| Crystal | Space group | Case | experiment | Method | Remark | Result |
|---|---|---|---|---|---|---|
| AsP3 | R3m | (0001) biaxial strain, ε = -0.75% | - | LDA | - | density of electronic states g(E) within roughly 0.2 eV on either side of the Fermi level 0.203 states/eV per atom; Fermi velocity averaged over the Fermi surface 5.974 10⁵ m/s |
| ordered Al0.25Ga0.75N | Pmm2 | - | Al0.25Ga0.75N (alloy, P63mc): band gap = 3.95 eV (film, 106 nm, 300 K, spectroscopic ellipsometry) | HSE06 | - | theoretical minimum direct band gap 3.539 eV |
| tetragonal YC2 | I4/mmm | - | - | MN15-L | - | density of electronic states g(E) within roughly 0.2 eV on either side of the Fermi level 0.244 states/eV per atom; Fermi velocity averaged over the Fermi surface 9.719 10⁵ m/s |
| TiVO3 | R3c | - | - | PBEsol+U | - | net magnetic moment μ 0.00 Bohr magnetons per atom |
| Hf4Fe3Pt | Pmmm | - | - | LDA | doubtful: it includes the strain energy of another functional's geometry | ΔE_f -0.53 eV atom⁻¹ |
| B2 RuGa | Pm-3m | (001) biaxial strain, ε = +0.75% | unstrained RuGa (Pm-3m): volume = 13.64 Å³/atom (diffraction) | optB88-vdW | - | mean atomic volume 14.2 A^3/atom |
| HfNb2MoC4 | C2/m | uniaxial strain ε = +1.5% along [001] | - | r²SCAN | - | density of electronic states g(E) within roughly 0.2 eV on either side of the Fermi level 0.398 states/eV per atom; elastic strain energy 2.845 meV atom⁻¹; uniaxial stress σ (positive in tension) 5.539 GPa |
| double perovskite Cs2NaSmCl6 | - | P = 8 GPa | - | PBEsol+SOC | - | maximum local spin moment 4.944 μB; maximum absolute site-resolved orbital moment m_orb 2.395 μB |
| Mg2AgGaTe3Se | Cm | - | - | GW (G0W0@HSE06) | - | theoretical minimum direct band gap 2.675 eV |
| Sn3S4Te2 | P-3m1 | cell parameters taken from Ti3S4Te2 | - | r²SCAN+rVV10 | - | mean NN distance 2.626 angstrom; average Sn-site bond length (first coordination sphere) 2.533 angstrom |
| Au2ZnSiS3Se | Cm | - | - | PBEsol | doubtful: it relaxed to a cell whose proportions differ from the given one's by over 8%; without LO-TO splitting | highest optical phonon frequency at Γ 506 cm⁻¹ |
| Sr2CdZnO2Te2 | P3m1 | - | - | MACE-MPA-0 (machine-learned potential) | - | mean atomic volume 25.4 A^3/atom |
| TaCo8 | I4/mmm | - | - | EAM (force field) | without LO-TO splitting | highest optical phonon frequency at Γ 270 cm⁻¹ |
| InBrI2 | P-1 | P = 4 GPa | - | HSE06+D3 | - | theoretical VBM–CBM gap 1.61 eV |
| Ta4ReSe10 | Cm | - | - | r²SCAN+rVV10 | - | ΔE_f -0.85 eV atom⁻¹ |
| LuGe | Cmcm | - | - | r²SCAN+SOC | - | mean atomic volume 20.9 A^3/atom |
| AgCu2I4 | P-42m | (110) biaxial strain, ε = -1% | - | vdW-DF3-opt2 | - | density of electronic states g(E) within roughly 0.2 eV on either side of the Fermi level 0.759 states/eV per atom |
| WTaCo8Al2 | P3m1 | - | - | EAM (force field) | - | G_Hill 55.21 GPa; Hill-averaged Young's modulus 148.3 GPa; C11 252.4 GPa; C12 122.5 GPa; C13 107.1 GPa; C33 239.1 GPa |
| TaNbI6Br2 | C2 | +1.5% uniaxial strain along [010] | - | MN12-SX | - | theoretical minimum direct band gap 1.233 eV |
| MgCu2O3 | Pmmn | - | - | SCAN | - | density of electronic states g(E) within roughly 0.4 eV on either side of the Fermi level 0.348 states/eV per atom |
| IrMn8 | I4/mmm | - | - | SevenNet-l3i5 (machine-learned potential) | not the ground state; without LO-TO splitting | highest optical phonon frequency at Γ 353 cm⁻¹ |
| CSe2 | Cmce | - | - | r²SCAN+rVV10 | - | lattice parameter a 6.565 angstrom; unit cell dimension b 5.804 angstrom; volumetric mass density 3.319 g/cm3; mean NN distance 1.697 angstrom; minimum nearest-neighbour distance for C 1.697 angstrom |
| Co2Pt3Ni2 | Cm | - | - | PBEsol | - | mean atomic volume 12.6 A^3/atom |
| KBiF6 | R-3 | - | - | r²SCAN | without LO-TO splitting | highest optical phonon frequency at Γ 550 cm⁻¹ |